{"compound": "monoclinic NiP2", "space_group": "#15", "method": "revPBE", "cell parameter a [Å]": 6.574, "b-axis lattice constant [Å]": 5.630, "c [Å]": 5.652, "lattice parameter β [°]": 119.35, "expt.": "a = 6.374, b = 5.616, c = 5.629 Å (single crystal, 100 K, single-crystal X-ray diffraction, on the paper's own axes)"}
{"compound": "KDP-type NH6AsO4", "method": "r2SCAN+rVV10", "energy required to separate the solid into free neutral atoms [eV/atom]": 3.73}
{"compound": "kagome Bi5Ti3Cs", "method": "rev-vdW-DF2", "cell parameter a [Å]": 5.789, "c [Å]": 9.424}
{"compound": "alpha-ThC2", "space_group": "#15", "method": "PET-OMATPES (a learned potential that was trained on r2SCAN), at its own relaxed structure and not DFT's", "average volume per atom [Å³ per atom]": 15.6, "expt.": "volume = 14.69 Å³/atom (diffraction)"}
{"compound": "VAg2I3O11", "space_group": "#61", "method": "B3LYP", "average volume per atom [Å³ per atom]": 16.0}
{"compound": "spinel Cr2MnS4", "space_group": "#227", "method": "rev-vdW-DF2", "μ_spin(Mn) [Bohr magnetons]": 3.79, "μ_spin(Cr) [Bohr magnetons]": 2.51, "expt.": "ordered moment = 4.7 μB (powder, for Mn, 4.2 K, neutron diffraction), ordered moment = 3 μB (powder, for Cr, 4.2 K, neutron diffraction)"}
{"compound": "B1 RbBr", "method": "RPBE", "average volume per atom [Å³ per atom]": 47.7, "expt.": "volume = 40.65 Å³/atom (diffraction)"}
{"compound": "Li2B4O7", "space_group": "#110", "method": "HSE06+D3, Reuss's bound, as under hydrostatic pressure", "bulk modulus B_0 [GPa]": 40}